DFT results

formula, symmetry, system, method, remark, result, experimental value
CeRhIn, P6̄2m, (0001) plane strained biaxially by -1.5%, SOGGA11, -, volume per atom 21.7 A^3/atom, -
LaRu₂Zn₂C, P4/mmm, -, vdW-DF-cx, -, bulk modulus B0 166 GPa, -
CaFeAuSi₂, I4̄m2, -, PET-OMat-S (machine-learned potential), not the ground state, lowest Γ-point phonon frequency excluding acoustic modes (imaginary reported as negative) 118.9 1/cm, -
Al₃AuO₆, P1̄, -, HLE17, -, theoretical energy band gap 1.74 eV, -
CsRbMgI₄, I4mm, -, DFT-HSE06, -, volume per atom 45.8 A^3/atom, -
Au3In2, Fddd, -, MS2, -, electronic DOS in a window of about ±0.2 eV centered on the Fermi energy 0.306 states/eV per atom, -
BaCaPb4, Pnma, +1.5% biaxial strain in the (010) plane, DFT-HSE06, -, volume per atom 34.6 A^3/atom, -
Mn3Si, Fm-3m, -0.5% uniaxial strain along [111], DFT-PBEsol, doubtful, orbital magnetic moment of the most magnetic element 0.011 μ_B; strain energy Es 0.366 meV/atom; uniaxial stress σ (positive in tension) -1.841 GPa, -
CaNi₂As₂, P4/nmm, -, DFT-r2SCAN, -, theoretical energy band gap 0.00 eV, "CaNi2As2 (I4/mmm): band gap 0 eV (a metal, no gap)"
Y2Ge3Si2, C2/m, -, DFT-r2SCAN, -, theoretical energy band gap 0.00 eV, -
RuNb₃C₂N₂, P3m1, in the unit cell of TaNb₃C₂N₂, DFT-PBEsol, -, electronic DOS in a window of about ±0.2 eV centered on the Fermi energy 0.450 states/eV per atom, -
MgSc₂HfO, P4/mmm, -, DFT-PBEsol, -, volume per atom 17.3 A^3/atom, -